First-principles data

monoclinic La6GeAs5 in C2/m | r2SCAN+rVV10 | elastic stiffness C44: 48.2 GPa | elastic stiffness C55: 47.9 GPa | elastic stiffness C66: 36.9 GPa | elastic stiffness C15: -17.1 GPa | elastic stiffness C25: 17.6 GPa | elastic stiffness C35: -0.6 GPa
Sr3WO6 in R-3 | DFT-r2SCAN | elastic shear modulus: 38.5 GPa | modulus of elasticity in tension: 103 GPa | Poisson's ratio (μ): 0.33 | mass per unit volume: 5.63 g/cm^3 | K: 103 GPa | universal anisotropic index: 0.33
tetragonal K4HfSe4 in P4_2/nmc | r2SCAN+rVV10 | splitting of the top two valence bands: 0.05 eV
monoclinic C7H2F4N2O in P2_1/c | r2SCAN+rVV10 shifted to the HSE06 gap | refractive index n for 589 nm light polarised at 20° to the c axis: 1.59 | refractive index nb at 589 nm: 1.67 | index of refraction at 30° to the a-axis for a wavelength of 589 nm: 1.99
rhombohedral CrF3·3H2O in R3m | r2SCAN+U+rVV10 shifted to the HSE06 gap | direct absorption onset at α = 1 μm⁻¹: 5.91 eV | computed absorption onset energy minus bandgap: 0.19 eV | direct absorption onset at α = 10 μm⁻¹: 7.85 eV | absorption coefficient at 589 nm from direct transitions: 0.00 per μm | ideal PCE at 0.5 μm absorber thickness (direct transitions only): 0.0 %
monoclinic RaLaBr4 in C2/c | r2SCAN+rVV10 | volume: 34.8 Å³/atom
orthorhombic K2PtTeS in Imm2 | r2SCAN+rVV10 | main component Vzz of the EFG tensor at K: 1.05 ×10²¹ V/m² | quadrupole asymmetry parameter for potassium: 0.74 | absolute value of the nuclear quadrupole coupling constant of potassium: 1.54 MHz | max. NQR freq. (K): 0.836 MHz | main component Vzz of the EFG tensor at Te: -35.0 ×10²¹ V/m² | quadrupole asymmetry parameter for tellurium: 0.33
orthorhombic ordered LiGa0.5Al0.5O2 in Pmn2_1 | DFT-HSE06 | computed band gap: 5.73 eV
orthorhombic YPtSi in Pnma | DFT-r2SCAN | Fermi-level density of states: 0.41 per eV per atom
CuPuH2Cl8 in P-1 | r2SCAN+U+rVV10 | Cu atomic magnetic moment μ(Cu): -0.59 μB | Pu atomic magnetic moment μ(Pu): 3.87 μB
tetragonal Li3WRh4 in I4/mmm | DFT-r2SCAN | average QTAIM charge of Li: 0.83 e | average QTAIM charge of W: 0.95 e | average QTAIM charge of Rh: -0.86 e
Ti2Sb in I4/mmm, 121Sb Mössbauer spectrum | DFT-r2SCAN | Sb isomer shift δ (vs. InSb): 2.36 mm/s
Nb3Ir4Ga in P4/mmm | DFT-r2SCAN | product of resistivity and electron mean free path along the least favourable axis: 13.8 ×10⁻¹⁶ Ω m²
Ti8IrSn2 in Immm | DFT-r2SCAN | heat of formation: -0.37 eV/atom
Lu5NiPb3 in P63/mcm | DFT-r2SCAN | CIE 1976 lightness: 76 | redness (a*): 4 | b* value: -3 | CIELAB chroma: 5
CrSb2 in C2/c | DFT-r2SCAN | B0: 49 GPa; vs experimental value: CrSb2 (I4/mcm): bulk modulus 77 GPa (synchrotron powder XRD in a diamond anvil cell)